DFT results

MgZn4S5 (P2_1) by DFT-r2SCAN → total magnetic moment per atom 0.00 μB/atom
SnGe2Si (I-42d) by an optimally tuned hybrid with spin-orbit coupling → calculated Eg 0.79 eV
L12 zirconium trialuminide (Pm-3m) by DFT-r2SCAN → volume per atom 17.1 Å3/atom [experiment: ZrAl3 (I4/mmm): volume = 17.28 Å³/atom (diffraction)]
CaAl12O19 (P63/mmc), (10-11) surface by DFT-r2SCAN (remark: perhaps lowered by a distortion) → surface energy 2.37 J/m²
antiperovskite Ca3SnO(110) slab (Pm-3m) by DFT-r2SCAN (remark: may be polar) → surface energy 1.41 J/m²
Sc2CF2 (P-3m1) by G0W0@r2SCAN → smallest direct bandgap in single-shot GW (G₀W₀) with spin–orbit effects 2.56 eV, calculated G0W0+SOC direct–fundamental gap difference 0.41 eV
K3Ir9In3Sn8 (P-6m2) by r2SCAN+rVV10 → crystallographic density Dx 9.38 g/cm3, signed distance to the hull of all other phases (positive above) 87 meV atom⁻¹, cohesive energy 4.84 eV per atom, density of states at the Fermi level 0.67 per eV per atom
NaCa3Si8 (R-3m) by DFT-r2SCAN → crystallographic density Dx 2.27 g/cm3, signed distance to the hull of all other phases (positive above) 11 meV atom⁻¹, cohesive energy 4.05 eV per atom, density of states at the Fermi level 0.10 per eV per atom